First-principles data

Task: estimate the DFT (PBEsol) result for Zn replacing Ga (Zn_Ga) (site 1 of 2) in monoclinic InGa2Al2As5 [Cm] (1 out of 6).
Answer: a 7.034 angstrom, lattice parameter b 4.066 angstrom, lattice parameter c 16.78 angstrom, average of the 4 shortest interatomic distances from the doping site 2.440 angstrom and per-atom volume change ΔV/V0 -0.420 %

When ZrC (Fm-3m) is measured, a = 4.693 Å (fcc) and the density is 6730 kg/m³.
Task: estimate the DFT (PBE) result for rock-salt zirconium carbide [Fm-3m].
Answer: a 4.709 angstrom, calculated density 6.568 g/cm³, nearest-neighbor distance averaged over all atoms 2.354 angstrom and mean interatomic distance between carbon and its 6 nearest neighbouring atoms 2.354 angstrom

When YRh3C (Pm-3m) is measured, a = 4.126 Å (powder).
Q: What does DFT (PBEsol) give for cubic YRh3C [Pm-3m]?
A: The a is 4.122 angstrom.

Task: estimate the DFT (PBEsol) result for cubic NaBaSrO6Cl [F-43m].
Answer: a 7.894 angstrom

Task: estimate the r2SCAN meta-GGA result for C replacing N (C_N) (site 2 of 6) in trigonal In2Ga3AlN6 [P3m1] (1 out of 18).
Answer: a 3.285 angstrom, lattice parameter c 16.25 angstrom, average of the 4 shortest interatomic distances from the doping site 1.984 angstrom and per-atom volume change ΔV/V0 0.708 %

Q: What does r2SCAN meta-GGA give for Sb replacing Se (Sb_Se) in cubic Hg4Te3Se [P-43m] (1 out of 4)?
A: The a is 6.495 angstrom, the average of the 4 shortest interatomic distances from the doping site is 2.728 angstrom and the per-atom volume change ΔV/V0 is 0.558 %.

Q: What does DFT (PBEsol) give for Mo replacing Ta (Mo_Ta) in orthorhombic TaNbO5 [Pmc2_1] (1 out of 4)?
A: The a is 3.544 angstrom, the lattice parameter b is 11.97 angstrom, the lattice parameter c is 5.650 angstrom, the average of the 5 shortest interatomic distances from the doping site is 1.883 angstrom and the per-atom volume change ΔV/V0 is -0.921 %.

Task: estimate the DFT (PBE) result for Ga substituting for Si in zinc-blende SiGe [F-43m] (3.7% Ga).
Answer: a 5.618 angstrom, average of the 4 shortest interatomic distances from the doping site 2.454 angstrom and per-atom volume change ΔV/V0 0.290 %